{"compound": "MgCl2", "space_group": "P-4m2", "method": "PBE+D3(BJ)", "softest optical mode frequency at q = 0 (negative if unstable) [1/cm]": 86.75, "mean high-frequency relative permittivity": 2.567, "direction-averaged n(0)": 1.602, "double refraction (n_e − n_o)": -0.018, "experiment": "MgCl2 (chloromagnesite): refractive index 1.675 (at 589 nm, single tabulated index)"}
{"compound": "GeBi2Te4", "system": "2D sheet", "method": "LAK", "remark": "doubtful", "IP [eV]": 4.73}
{"compound": "GeSi2O6", "space_group": "C222, no. 21", "system": "+2.4% biaxial strain in the (001) plane, other dimensions held", "method": "GGA-PBEsol", "elastic strain energy [meV/atom]": 12.41, "direction-averaged in-plane stress σ_ip (positive for tension) [GPa]": 5.641}
{"compound": "TaS2", "system": "2D sheet", "method": "WC+SOC", "mean density of states in a window of roughly ±0.2 eV centred on E_F [states/eV per atom]": 0.513}
{"compound": "HfZrGe2O8", "space_group": "I-4", "system": "-2.25% biaxial strain in the (001) plane, other dimensions held", "method": "GGA-PBE", "elastic strain energy [meV/atom]": 20.58, "direction-averaged in-plane stress σ_ip (positive for tension) [GPa]": -14.01}
{"compound": "TiNbFe4", "space_group": "F-43m, no. 216", "method": "GGA-PBE", "cell volume per atom [Å^3/atom]": 12.9}
{"compound": "Ti3W3Al2C4", "space_group": "P3m1, no. 156", "method": "PET-OMat-S (machine-learned potential)", "elastic constant C44 [GPa]": 130.9, "isotropic Poisson ratio (VRH)": 0.250, "isotropic aggregate V_P [km/s]": 6.186, "speed of sound (shear waves, polycrystal) [km/s]": 3.569, "Debye temperature from elastic constants [K]": 507.6}
{"compound": "LiAuS", "space_group": "Fddd, no. 70", "method": "MACE-MPA-0 (machine-learned potential)", "remark": "without LO-TO splitting", "ω_max(Γ) [1/cm]": 352}
{"compound": "KMo2O4", "space_group": "Fd-3m, no. 227", "method": "GGA-PBEsol", "remark": "not the ground state", "cell volume per atom [Å^3/atom]": 13.9}
{"compound": "V2Mn3CoGa2", "space_group": "R3m", "method": "revTPSS", "remark": "doubtful", "mean density of states in a window of roughly ±0.2 eV centred on E_F [states/eV per atom]": 0.446, "spin polarization around the Fermi energy [%]": -86.28, "largest atomic spin magnetic moment [μ_B]": 1.391}
{"compound": "TiN", "method": "PET-MAD-S 1.6 (machine-learned potential)", "compression modulus [GPa]": 252, "experiment": "bulk modulus 292 GPa"}
{"compound": "27R-SiC", "system": "+3% biaxial strain in the (0001) plane, other dimensions held", "method": "r²SCAN", "m_h* (harmonic average over directions) [m_0]": 0.503, "elastic strain energy [meV/atom]": 34.08, "direction-averaged in-plane stress σ_ip (positive for tension) [GPa]": 16.60, "experiment": "unstrained SiC (phase not stated): hole mass 1 m_e"}
{"compound": "CuAgAl2Se4", "space_group": "I-4, no. 82", "system": "+2% biaxial strain in the (001) plane, other dimensions held", "method": "PBE0", "calculated direct band gap [eV]": 2.694}
{"compound": "beta-quartz SiO2", "system": "-1.2% biaxial strain in the (0001) plane", "method": "Tersoff (force field)", "elastic strain energy [meV/atom]": 1.333, "direction-averaged in-plane stress σ_ip (positive for tension) [GPa]": -1.242}
{"compound": "SiP2O7", "space_group": "P63/m", "method": "r²SCAN", "cell volume per atom [Å^3/atom]": 11.6, "experiment": "SiP2O7 (P21/c): volume 10.88 Å³/atom (diffraction)"}
{"compound": "PbSiAs2", "space_group": "P3m1, no. 156", "method": "AM05+SOC", "mean density of states in a window of roughly ±0.2 eV centred on E_F [states/eV per atom]": 0.348, "mean magnitude of the group velocity on the Fermi surface [10⁵ m/s]": 6.216}
{"compound": "SnGe", "space_group": "C2/m", "system": "+4.5% biaxial strain in the (010) plane, other dimensions held", "method": "GGA-PBEsol", "mean density of states in a window of roughly ±0.2 eV centred on E_F [states/eV per atom]": 0.493, "elastic strain energy [meV/atom]": 39.39, "direction-averaged in-plane stress σ_ip (positive for tension) [GPa]": 5.285}
{"compound": "ordered Hf0.75Zr0.25O2", "space_group": "P-42m, no. 111", "system": "-2.4% biaxial strain in the (001) plane", "method": "PET-MAD-S 1.6+D3(BJ) (machine-learned potential)", "cell volume per atom [Å^3/atom]": 10.7}
{"compound": "GaP", "method": "MACE-MPA-0 (machine-learned potential)", "cell volume per atom [Å^3/atom]": 20.9, "experiment": "volume 20.24 Å³/atom (diffraction)"}
{"compound": "Ga3AlAs2Sb2", "space_group": "R3m", "method": "GGA-PBE", "cell volume per atom [Å^3/atom]": 27.0}
{"compound": "SrBaRhO4", "space_group": "I4mm, no. 107", "system": "+2.4% biaxial strain in the (001) plane", "method": "r²SCAN", "remark": "doubtful", "mean density of states in a window of roughly ±0.2 eV centred on E_F [states/eV per atom]": 0.477, "spin polarization around the Fermi energy [%]": -86.26, "largest atomic spin magnetic moment [μ_B]": 0.705}
{"compound": "ordered BaZr0.5Ti0.5O3", "space_group": "P4/mmm, no. 123", "system": "+2.4% uniaxial strain along [110], other dimensions held", "method": "GGA-PBE", "m_h* (harmonic average over directions) [m_0]": 1.319, "elastic strain energy [meV/atom]": 6.668, "uniaxial normal stress (compression negative) [GPa]": 6.346}
{"compound": "Ge2STe", "space_group": "Pm", "system": "+0.8% biaxial strain in the (100) plane", "method": "GGA-PBE", "maximum distance from Te to its first-shell neighbors [Å]": 3.171, "lattice strain Δd/d_0 of the (100) planes [%]": -0.417}
{"compound": "Hf4ZrCN4", "space_group": "R3m, no. 160", "method": "GGA-PBEsol", "cell volume per atom [Å^3/atom]": 11.6}
{"compound": "ordered In0.75Ga0.25Se0.5S0.5", "space_group": "P3m1, no. 156", "system": "+1.5% biaxial strain in the (0001) plane", "method": "PET-OMat-S+D3(BJ) (machine-learned potential)", "cell volume per atom [Å^3/atom]": 27.2}
{"compound": "Pb2TiSnO6", "space_group": "Pmm2, no. 25", "system": "+1.12% shear strain between [100] and [001]", "method": "GGA-PBEsol", "electron band mass [m_0]": 0.65}
{"compound": "HfNi2Si2", "space_group": "I4/mmm, no. 139", "system": "+1.6% biaxial strain in the (001) plane", "method": "PET-OMat-S (machine-learned potential)", "elastic strain energy [meV/atom]": 2.901, "direction-averaged in-plane stress σ_ip (positive for tension) [GPa]": 2.306}
{"compound": "BiVO4", "space_group": "P2/m, no. 10", "method": "GGA-PBEsol", "remark": "doubtful", "mean density of states in a window of roughly ±0.2 eV centred on E_F [states/eV per atom]": 0.128}
{"compound": "Li2Fe2PAs", "space_group": "P4mm", "system": "+3% biaxial strain in the (110) plane, other dimensions held", "method": "GGA-PBEsol", "mean density of states in a window of roughly ±0.2 eV centred on E_F [states/eV per atom]": 0.564, "elastic strain energy [meV/atom]": 12.88, "direction-averaged in-plane stress σ_ip (positive for tension) [GPa]": 4.728}
{"compound": "ordered W0.5Mo0.5Si2", "space_group": "P2, no. 3", "system": "-3% biaxial strain in the (001) plane", "method": "PET-OMat-S (machine-learned potential)", "elastic strain energy [meV/atom]": 29.85, "direction-averaged in-plane stress σ_ip (positive for tension) [GPa]": -12.69}
{"compound": "In2SbAsSe3Te3", "system": "2D sheet", "method": "GGA-PBEsol", "mean nearest-neighbour (NN) spacing [Å]": 2.722, "geometric thickness (center to center of the outermost atoms) [Å]": 6.870, "lattice constant a [Å]": 4.087, "unit-cell edge length b [Å]": 7.024, "average nearest-neighbor distance at the 6-coordinate In site [Å]": 2.926}
{"compound": "BiIn3O6", "space_group": "R3", "method": "HSE06@PBE", "calculated VBM–CBM gap [eV]": 2.79}